First-principles data

formula  symmetry  system  theory  result  expt.
orthorhombic Ba2CaS3  Immm, no. 71  -  HSEsol  calculated lowest direct bandgap 3.146 eV  -
trigonal RbScGeCl6  P312, no. 149  (10-10) plane strained biaxially by -1.5%  GW (G₀W₀@PBE)  calculated lowest direct bandgap 5.774 eV  -
BAl3P3As  Pm  -  optB88-vdW  calculated lowest direct bandgap 0.759 eV  -
BaIn2PbCl6  R3  on the lattice of SrIn2PbCl6  HSE  calculated lowest direct bandgap 4.117 eV  -
orthorhombic CaO2  Pna2_1, no. 33  -  DSH  calculated lowest direct bandgap 8.269 eV  -
Ba6ZrTe3Se5  Fmm2  -  r²SCAN  calculated lowest direct bandgap 1.869 eV  -
orthorhombic PbO  Imm2, no. 44  (001) plane strained biaxially by +0.8%  TPSS  calculated lowest direct bandgap 1.406 eV  unstrained PbO (P4/nmm): smallest direct gap 2.84 eV (300 K, optical absorption)
trigonal GaSnO3  P-31m, no. 162  -  DD-RSH-CAM  calculated lowest direct bandgap 3.744 eV  -
rhombohedral ordered Ge0.5Si0.5C  R3m, no. 160  -0.5% [0001] uniaxial strain  B3LYP  calculated lowest direct bandgap 3.650 eV  -
Sc2Hf2O7  C2/m  -  HSE  calculated lowest direct bandgap 6.201 eV; hole eff. mass (directional harmonic avg.) 1.923 m0  -
rhombohedral YGaCO  R-3m, no. 166  -4.5% [1-100] uniaxial strain  r²SCAN  calculated lowest direct bandgap 1.805 eV  -
monoclinic SrP3  C2/m, no. 12  -  r2SCANh  calculated lowest direct bandgap 1.602 eV  -
K4HClBr2  P2/m  +2.25% biaxial strain in the (001) plane  HSE  calculated lowest direct bandgap 4.944 eV  -
trigonal Cd3HgS3Se  P3m1, no. 156  -  HSE  calculated lowest direct bandgap 1.292 eV  -
tetragonal CsRbGeBr4  I4mm, no. 107  (110) plane strained biaxially by +1%  evGW0@r2SCAN  calculated lowest direct bandgap 2.463 eV  -
SbNO  Cc  -  HSE  calculated lowest direct bandgap 3.085 eV  -